DFT results

Co₃GaN in R3̄m was studied in DFT-HSE06 (remark: doubtful: the cells may be in different spin or electronic states, so their differences needn't come from the stated change), where its maximum site-projected spin moment equals 1.122 μB. The (100) surface of Fe5O8 in C2/m (14.3 Å film) was studied in HSE12s, where its maximum site-projected spin moment equals 4.291 μB. Within rVV10, a freestanding sheet of CdCl₆V₂ in C2/m (2L) (remark: not the ground state) is found to have a maximum site-projected spin moment of 2.570 μB. A neutral strontium interstitial (Srᵢ) in ordered Sr₀.₅Ca₀.₅TiN₂ in P4mm (supercell of 32 atoms) was studied in DFT-PBEsol (remark: doubtful), where its maximum site-projected spin moment equals 0.029 μB. Within r2SCAN+D3(BJ)-ATM, phosphorus at the sulfur position (PS) (next to 2 Ac, 3 Na and 1 Y) in AcNa₂S₄Y in P2/m (1 in every 16 substituted) (remark: doubtful: differences from other cells or methods may come from unequal k-meshes, smearings or other settings) is found to have a maximum site-projected spin moment of 0.592 μB. Within DFT-HSE06, UBiTe in P4/nmm is found to have a maximum site-projected spin moment of 2.720 μB. The (11-20) surface of CsTbS2 in R-3m (8.1 Å film) was studied in DFT-HSE06, where its maximum site-projected spin moment equals 5.912 μB. A (110)-cut slab of Cl₆Cs₂FeLi (~14 Å thick, outermost Cl replaced by F) was studied in DFT-r2SCAN, where its maximum site-projected spin moment equals 4.052 μB. A neutral vacant oxygen site (VO) in BrI₂NbO in C2 (supercell of 30 atoms) was studied in r2SCAN+D3(BJ)-ATM (remark: doubtful: differences from other cells or methods may come from unequal k-meshes, smearings or other settings), where its maximum site-projected spin moment equals 0.302 μB. the CdF₄Ni (010) surface in Cmmm (t_film = 10.4 Å) was studied in vdW-DF2, where its maximum site-projected spin moment equals 1.698 μB. the cotunnite-type F₂Mn (001) surface in Pnma (t_film = 13.7 Å) was studied in HSEsol (remark: not the ground state), where its maximum site-projected spin moment equals 4.417 μB. Within HSEsol, a (001) film of RaCrS2 (about 9 Å thick (on the ordered crystal's own axes)) is found to have a maximum site-projected spin moment of 3.397 μB. Within DFT-PBEsol, CaFeGaO₄ in Cmcm is found to have a maximum site-projected spin moment of 3.637 μB. Ca₂CuO₆Ru in R3 was studied in DFT-HSE06 (remark: doubtful), where its maximum site-projected spin moment equals 1.917 μB. Br₂CoO₃Sb₂ in P1̄ was studied in vdW-DF2 (remark: not the ground state), where its maximum site-projected spin moment equals 2.507 μB. Palladium at the nickel position (PdNi) in ilmenite-type NiO₃Ti (1 in every 8 substituted) was studied in DFT-HSE06 (remark: not the ground state), where its maximum site-projected spin moment equals 1.717 μB. Within DFT-HSE06, ClMnS₂Sb in Pnma (remark: not the ground state) is found to have a maximum site-projected spin moment of 4.567 μB. Within DFT-PBEsol, CuH₂O₅Se in P1̄ is found to have a maximum site-projected spin moment of 0.649 μB. the Fe₃SiY₂ (101̄0) surface in P6₃/mmc (t_film = 4.4 Å) was studied in DFT-r2SCAN (remark: doubtful: the result may have an error that comes from the set-up or the analysis), where its maximum site-projected spin moment equals 2.727 μB. Within Hartree-Fock, Sr2CuP2O8 in C2/m (remark: not the ground state) is found to have a maximum site-projected spin moment of 0.942 μB. CrCs₄S₄ in I4̄2m was studied in DFT-r2SCAN, where its maximum site-projected spin moment equals 2.072 μB. Within DFT-PBEsol, the (001) surface of PrAsO4 in I41/a (11.5 Å film) is found to have a maximum site-projected spin moment of 1.914 μB. Within DFT-PBEsol, the K₂O₄OsRb (100) surface in I4̄m2 (t_film = 15.8 Å) is found to have a maximum site-projected spin moment of 0.518 μB. Ag₂F₆Mn in C2/m was studied in WC+U, where its maximum site-projected spin moment equals 2.774 μB. Rhenium at the germanium position (ReGe) in thortveitite-type Ge₂O₇Sc₂ (1 in every 6 substituted) was studied in DFT-HSE06 (remark: doubtful: two programs disagree under PBEsol), where its maximum site-projected spin moment equals 0.526 μB. Within DFT-r2SCAN, TiMnGaC in P63mc (remark: doubtful) is found to have a maximum site-projected spin moment of 2.357 μB. Within r2SCAN+rVV10, AlCr₂S₆Sc in R3 is found to have a maximum site-projected spin moment of 2.888 μB. Within DFT (LDA), a freestanding sheet of CrPS₃Te is found to have a maximum site-projected spin moment of 2.901 μB. Within DFT (LDA), Ca₄IrO₆ in R3̄c is found to have a maximum site-projected spin moment of 0.557 μB. Measurements on Ca4IrO6 (R-3c) find an ordered moment of 0.42 μB (for Ir, 4 K, neutron powder diffraction). Within vdW-DF2, KFeMo2O8 in P-3m1 is found to have a maximum site-projected spin moment of 3.969 μB. Within vdW-DF2, the CoF₆Os (112̄0) surface in R3̄ (t_film = 13.0 Å) (remark: doubtful) is found to have a maximum site-projected spin moment of 2.886 μB. Within DFT-PBEsol, the NiO₄W (001) surface in P2₁/c (t_film = 7.5 Å) is found to have a maximum site-projected spin moment of 1.515 μB.